Simulation summary

## hP12-WB2 [P63/mmc]
rev-vdW-DF2 results
volume: 9.2 Å³/atom
experiment: volume = 8.91 Å³/atom (diffraction)